Simulation summary

Crystal & Space group & Method & Result & measured \\
\hline
cubic B6 Eu1 & Pm-3m, no. 221 & rev-vdW-DF2 & magnetic moment per atom 0.97 μB/atom & saturation moment per atom = 1 μB (cubic hexaboride) \\
monoclinic In1 Nb1 O6 Sr2 & P2$_{1}$/c, no. 14 & r2SCAN+D3 & cell volume per atom 13.3 Å3/atom & volume = 13.35 Å³/atom (diffraction) \\
A15 Cr3Ga & Pm-3n & LAK & formation enthalpy 0.01 eV per atom & formation enthalpy = -47.2 kJ/mol (powder, 298 K, direct synthesis calorimetry) \\
zinc-blende GaN & F-43m & r2SCANh & calculated E$_{g}$ 2.93 eV & band gap = 3.3 eV (zincblende, 0 K) \\